Computed values

A sheet of Sn2SSe2Te in Pm (2 layers) was studied in r²SCAN+D3(BJ), where its cleavage energy equals 0.30 J/m².
Experimentally, undoped Ge2SSe (alloy, Pnma) has a band gap of 1.28 eV (optical absorption). Within HSE06@PBE, the point defect Al_Ge (next to 2 S and 1 Se) in monoclinic Ge2SSe in #11 (1 in 16) (remark: doubtful) is found to have a theoretical widest band gap in the vicinity of the Fermi level of 0.647 eV.
Within DFT (PBE), a (001)-oriented film of hafnium monocarbide (HfC) (about 12 Å thick, with Ti for the outermost Hf) is found to have a density of states N(E) averaged over approximately E_F ± 0.2 eV of 0.171 states/eV per atom.
An atomically thin sheet of hexagonal boron nitride (BN) in #187 (2 layers) was studied in r2SCAN meta-GGA (remark: doubtful), where its ionization potential (IP) equals 6.08 eV.
Within DFT (PBEsol), rhombohedral Cs3RbAu7Sn2 in #160 is found to have a mass density of 8.823 g/cm³, a mean NN distance of 2.938 Å, a length of lattice vector a of 6.855 Å, a unit cell dimension c of 29.14 Å, an average distance between Cs and its 17 nearest neighbours of 3.911 Å and an average distance between Rb and its 17 nearest neighbours of 3.964 Å.
orthorhombic Cd4Hg4SSeTe6 in #25 was studied in MACE-MPA-0+D3(BJ) (machine-learned potential), where its average volume per atom equals 33.1 Å³ per atom.
Within MS2, the (11-20) surface of BAlN2 in P3m1 (4.3 Å film) is found to have an ionization potential (IP) of 4.99 eV.
Ta substituting for Mo in Na2MoO4 in Fd-3m (1 in 8) was studied in SCAN (remark: doubtful: it includes the strain energy of another functional's geometry), where its substitution energy E_sub equals 0.59 eV.
Within r2SCAN meta-GGA, the (110) facet of cubic tantalum metal (Ta) in #229 (7.0 Å film) is found to have a mean NN distance of 2.798 Å, a film thickness (nucleus to nucleus) of 4.513 Å and a separation of the closest pair of atoms of 2.798 Å.
orthorhombic dibarium stannate (Ba2SnO4) in #55 was studied in DFT (PBE), where its average high-frequency dielectric constant equals 4.359 and its static refractive index n(0) averaged over directions equals 2.088.
Experiment gives In4Te3 (Pnnm) a formation enthalpy of -235.5 kJ/mol, or -0.3487 eV/atom (powder, 298.15 K, bomb calorimetry of the reaction with Te to InTe). rhombohedral tetraindium tritelluride (In4Te3) in #166 was studied in DFT-LDA (remark: doubtful: it includes the strain energy of another functional's geometry), where its E_f equals -0.27 eV atom⁻¹.
Within WC, the (001) surface of SrSi2 in P4332 (4.9 Å film) is found to have a specific surface energy of 0.95 J/m².